ZrRu2TaN4 (space group P2/m); HSE06; electronic density of states near the Fermi level (within about 0.2 eV): 0.291 states/eV per atom
TiNbCu (space group P4/nmm); WC; electronic density of states near the Fermi level (within about 0.2 eV): 0.911 states/eV per atom
Ca8Pd3Au (space group P422, no. 89); r²SCAN; theoretical band-gap energy: 0.0 eV
TiMoPtAl5 (space group Pmm2); HISS; electronic density of states near the Fermi level (within about 0.2 eV): 0.395 states/eV per atom
Cu3PSe4 (space group P-43m, no. 215); PBEsol; atomic volume: 20 A^3/atom; vs experimental value: Cu3PSe4 (Pmn21): volume 20.39 Å³/atom (diffraction)
Pd3Mg (space group R-3m, no. 166); r2SCAN-L; atomic volume: 15 A^3/atom
Sc2CuGa3 (space group P3m1, no. 156); PET-OMat-S (machine-learned potential); formation energy: -0.6 eV atom⁻¹
ZrTi5Te4 (space group Cmmm, no. 65); r2SCAN+D3(BJ); atomic volume: 22 A^3/atom
Sc2Hf2O5Se2 (space group I4/mmm, no. 139); PBEsol (remark: doubtful); mean clamped-ion dielectric constant: 7.249; n_avg (long-wavelength limit, mean over directions): 2.692
RbBr3 (space group P-1, no. 2), in the KBr3 lattice; PBEsol; lowest zone-center optical phonon frequency (negative if imaginary): 16.49 cm-1
PtPdAl2 (space group Fm-3m, no. 225); revTPSS; atomic volume: 14 A^3/atom
AgAlS2 (space group Pna21, no. 33), pressure: 4 GPa; r2SCAN+D4; lowest zone-center optical phonon frequency (negative if imaginary): 31.79 cm-1; mean clamped-ion dielectric constant: 5.375; n_avg (long-wavelength limit, mean over directions): 2.318; vs experimental value: AgAlS2 (chalcopyrite, I-42d) at ambient pressure: refractive index 2.3
RbKCdO2 (space group I4mm, no. 107); AK13; theoretical band-gap energy: 3.1 eV
CsAuCdTe2 (space group Cmme); r²SCAN (remark: doubtful); electron effective mass m*: 0.49 m0
Cs3ReO4 (space group I-42m, no. 121); r2SCAN0; theoretical band-gap energy: 4.2 eV
B2 YCd; r²SCAN; theoretical band-gap energy: 0.0 eV
ZrNb2ReS8 (space group P3m1, no. 156); optPBE-vdW; net magnetic moment μ: 0.0 μB per atom
rock salt InN (space group Fm-3m, no. 225), uniaxial strain ε = -3% along [110]; r²SCAN; lowest zone-center optical phonon frequency (negative if imaginary): 224.3 cm-1
Sr2Ag2PAs (space group P-6m2); r2SCAN0; theoretical Eg (direct): 1.566 eV
RbTaF6 (space group Fm-3m, no. 225), uniaxial strain ε = +3% along [111]; PET-MAD-S 1.6+D3(BJ) (machine-learned potential); total energy per atom referenced to zero strain: 0.829 meV per atom; axial stress under uniaxial loading (tensile positive): 0.280 GPa
SnGe3Se8 (space group C2); r²SCAN; harmonic average of the effective mass of holes over crystal directions: 0.528 m0; isotropic shear modulus μ (Hill approximation): 11.44 GPa; Young's modulus (Voigt–Reuss–Hill average): 28.41 GPa; highest phonon frequency at q = 0 for the cell used in the calculation: 295.3 cm-1; mixing energy relative to GeSe2 and SnSe2 in the I-42d structure: 0.778 meV per atom; ν (Hill average): 0.241
Pb2F2ClBr (space group P4mm, no. 99); WC; theoretical Eg (direct): 2.858 eV
Fe3Co4Ge (space group P4/mmm), at 2 GPa; HSE06; atomic volume: 12 A^3/atom
RbRaF6 (space group Pm-3, no. 200), uniaxial strain ε = +1% along [001]; PET-MAD-S 1.6 (machine-learned potential); atomic volume: 15 A^3/atom
Ta10NbV (space group C2/m); r²SCAN; ρ_calc: 15.29 g/cm^3; mean distance to the closest neighbouring atom: 2.804 Å; lattice constant a: 9.296 Å; length of lattice vector b: 6.564 Å; unit-cell parameter c: 7.336 Å; lattice angle β of the conventional cell: 108.6 degrees
SnGe7 (space group P3m1, no. 156); HISS+SOC (remark: doubtful: the gap is so narrow that the bands may be crossed or inverted); theoretical Eg (direct): 0.072 eV; vs experimental value: SnGe7 (alloy, Fd-3m): band gap 0.46 eV (film, 295 K, photoluminescence peak)
YTi2InC (space group P4/mmm, no. 123); PBEsol; electronic density of states near the Fermi level (within about 0.2 eV): 0.817 states/eV per atom; isotropic shear modulus μ (Hill approximation): 85.55 GPa; Young's modulus (Voigt–Reuss–Hill average): 208.8 GPa; elastic modulus C11: 264.5 GPa; elastic modulus C12: 85.93 GPa; elastic modulus C13: 40.45 GPa
trigonal BaSi2 (space group P-3m1, no. 164); MACE-MPA-0 (machine-learned potential); atomic volume: 26 A^3/atom; vs experimental value: volume 25.20 Å³/atom (diffraction)
LuNbO4 (space group P4/nbm, no. 125); r²SCAN; formation energy: -3.4 eV atom⁻¹
InGa3P4 (space group R3m, no. 160), in the InGa3As4 lattice; rSCAN; theoretical Eg (direct): 0.767 eV
NaLiTiTeO6 (space group R3, no. 146); MACE-MPA-0 (machine-learned potential); bulk modulus: 48 GPa
Au2In2BiSb (space group R3m, no. 160); r²SCAN; lowest zone-center optical phonon frequency (negative if imaginary): 28.01 cm-1